Computed values

Formula	Symmetry	Theory	Result	expt.
tetragonal zirconium oxysulfide	-	a calculation of effective masses (r²SCAN on HSE06's structure, without spin-orbit coupling)	average hole effective mass 0.57 mₑ; electron density-of-states effective mass 0.46 mₑ; smallest principal value of the conduction-band effective mass tensor 0.35 mₑ; effective electron mass mn* in the direction of largest mass 0.80 mₑ; energy of the next band above the CBM at the same k-point, relative to the CBM 0.89 eV; m*_DOS,h 1.13 mₑ	-
CsHgBrCl₂	P3₂21, No. 154	r²SCAN+rVV10, averaged at 300 K	average hole effective mass 1.38 mₑ	-
GaSe	P-6m2	r²SCAN, averaged at 300 K	average hole effective mass 0.34 mₑ	hole mass = 1.1 m_e (epsilon (AB stacking), in the basal plane, 85 K, ARPES)
In3PS2	P3m1	r²SCAN+rVV10, averaged at 300 K	average hole effective mass 0.33 mₑ	-
YP8I3	P-1	r²SCAN+rVV10, averaged at 300 K	average hole effective mass 0.22 mₑ	-
CuSnTaS₅	P2₁/m, No. 11	r²SCAN, averaged at 300 K	average hole effective mass 1.28 mₑ	-
silver(I) iodide	Pc, No. 7	r²SCAN+D4, averaged at 300 K	average hole effective mass 0.73 mₑ	-
chalcopyrite In₀.₅Al₀.₅As	-	a calculation of effective masses (r²SCAN on HSE06's structure, without spin-orbit coupling)	average hole effective mass 0.49 mₑ; electron density-of-states effective mass 0.09 mₑ; smallest principal value of the conduction-band effective mass tensor 0.09 mₑ; effective electron mass mn* in the direction of largest mass 0.09 mₑ; energy of the next band above the CBM at the same k-point, relative to the CBM 0.56 eV; m*_DOS,h 1.16 mₑ	-
defect chalcopyrite zinc gallium telluride	-	r²SCAN+rVV10, averaged at 300 K	average hole effective mass 0.50 mₑ	-
LiMg₄BiSb₂	R3̄m, No. 166	r²SCAN, averaged at 300 K	average hole effective mass 0.35 mₑ	-
Na2BaP2	I4/mmm	r²SCAN, without spin-orbit coupling, averaged at 300 K	average hole effective mass 0.55 mₑ	-
LaHI₂	R3m, No. 160	r²SCAN+rVV10, averaged at 300 K	average hole effective mass 1.62 mₑ	-
KInS₂	R3̄m, No. 166	r²SCAN+rVV10, averaged at 300 K	average hole effective mass 0.88 mₑ	-
AsP	Cmc2₁, No. 36	r²SCAN, averaged at 300 K	average hole effective mass 0.32 mₑ	-
alpha-ZrNCl	Pmmn	r²SCAN, averaged at 300 K	average hole effective mass 0.74 mₑ	-
TlMnCrCl₆	F4̄3m, No. 216	r²SCAN+U+rVV10, averaged at 300 K	average hole effective mass 1.90 mₑ	-